Computed values

## (10-12) trigonal HgAs2O6 surface (space group P-31m)
DFT-r2SCAN results
valence band maximum below the vacuum level: 7.63 eV

## tolovkite (IrSbS), (100) surface
r2SCAN+rVV10 results
valence band maximum below the vacuum level: 5.15 eV

## (11-20) rhombohedral GaAlN2 surface (space group R3m)
DFT-r2SCAN results
valence band maximum below the vacuum level: 5.76 eV

## (010) orthorhombic aluminum antimonate surface (space group Cmmm)
DFT-r2SCAN results
valence band maximum below the vacuum level: 8.06 eV

## (211) cubic Ba2PtTiO6 surface (space group Fm-3m)
DFT-r2SCAN results
valence band maximum below the vacuum level: 5.06 eV

## (010) orthorhombic Ca2OBr2 surface (space group Ibam)
DFT-r2SCAN results
valence band maximum below the vacuum level: 6.05 eV

## (0001) rhombohedral platinum diselenide surface (space group R-3m)
r2SCAN+D4 results
valence band maximum below the vacuum level: 5.75 eV

## (010) monoclinic SnW2O8 surface (space group P2/c)
DFT-r2SCAN results
valence band maximum below the vacuum level: 9.25 eV

## (001) orthorhombic Hf2ZrN4 surface (space group Cmcm)
DFT-r2SCAN results
valence band maximum below the vacuum level: 5.45 eV

## (11-20) rhombohedral InAl4BiSb4 surface (space group R3m)
r2SCAN+rVV10 results
valence band maximum below the vacuum level: 4.90 eV

## (31-2) monoclinic GeSiB5 surface (space group C2/m)
r2SCAN+rVV10 results
valence band maximum below the vacuum level: 5.17 eV

## Cs3H2I (space group P-3m1), (01-12) surface
r2SCAN+rVV10 results
valence band maximum below the vacuum level: 3.97 eV

## Mg2InSbN4 (space group I-42m), (102) surface
DFT-r2SCAN results
valence band maximum below the vacuum level: 4.69 eV

## MgSiAs2 (space group C222), (011) surface
DFT-r2SCAN results
valence band maximum below the vacuum level: 5.34 eV

## (010) monoclinic SrLaNb2O3N3 surface (space group Pm)
DFT-r2SCAN results
valence band maximum below the vacuum level: 3.62 eV

## BeGa2O4 (space group I-42d), (101) surface
DFT-r2SCAN results
valence band maximum below the vacuum level: 6.62 eV

## (001) orthorhombic calcium titanate surface (space group Pnma)
DFT-r2SCAN results
valence band maximum below the vacuum level: 6.40 eV

## SnSe (space group Pnnm), (100) surface
DFT-r2SCAN results
valence band maximum below the vacuum level: 4.55 eV
experiment: SnSe (orthorhombic (GeS-type, Pnma)): ionisation energy = 4.92 eV ((100) face, XPS secondary cut-off)

## (0001) rhombohedral CsSc2TaO6 surface (space group R-3)
DFT-r2SCAN results
valence band maximum below the vacuum level: 4.38 eV

## Cd4SiAs4 (space group P21), (101) surface
r2SCAN+rVV10 results
valence band maximum below the vacuum level: 4.84 eV

## (100) orthorhombic SrSmFeO4 surface (space group Aem2)
r2SCAN+U results
remark: 4f levels left out
valence band maximum below the vacuum level: 5.31 eV

## (170) orthorhombic Cu2Be13Te14 surface (space group P2221)
r2SCAN+rVV10 results
valence band maximum below the vacuum level: 4.92 eV

## AuGaTe2 (space group Ibam), (010) surface
DFT-r2SCAN results
valence band maximum below the vacuum level: 5.39 eV

## (0001) trigonal Li4Au2Te3 surface (space group P-3m1)
r2SCAN+D4 results
valence band maximum below the vacuum level: 4.99 eV

## (11-20) rhombohedral LuMgFeO4 surface (space group R3m)
r2SCAN+U results
valence band maximum below the vacuum level: 4.89 eV

## (001) monoclinic digallium pentatelluride surface (space group C2/m)
r2SCAN+rVV10 results
valence band maximum below the vacuum level: 5.07 eV

## (100) cubic Zn2Ni3O8 surface (space group P4332), no spin
r2SCAN+U results
valence band maximum below the vacuum level: 6.57 eV

## (211) perovskite strontium germanate surface
DFT-r2SCAN results
valence band maximum below the vacuum level: 6.52 eV

## (21-31) alpha-zinc silicate surface
DFT-r2SCAN results
valence band maximum below the vacuum level: 6.68 eV

## (100) tetragonal CsBa2GeO4F surface (space group I4/mcm)
DFT-r2SCAN results
valence band maximum below the vacuum level: 4.24 eV

## (10-14) rhombohedral Y2CoIrH12 surface (space group R-3m), no spin
DFT-r2SCAN results
valence band maximum below the vacuum level: 6.32 eV

## MgNb2O6 (space group Pbcn), (010) surface
DFT-r2SCAN results
valence band maximum below the vacuum level: 7.78 eV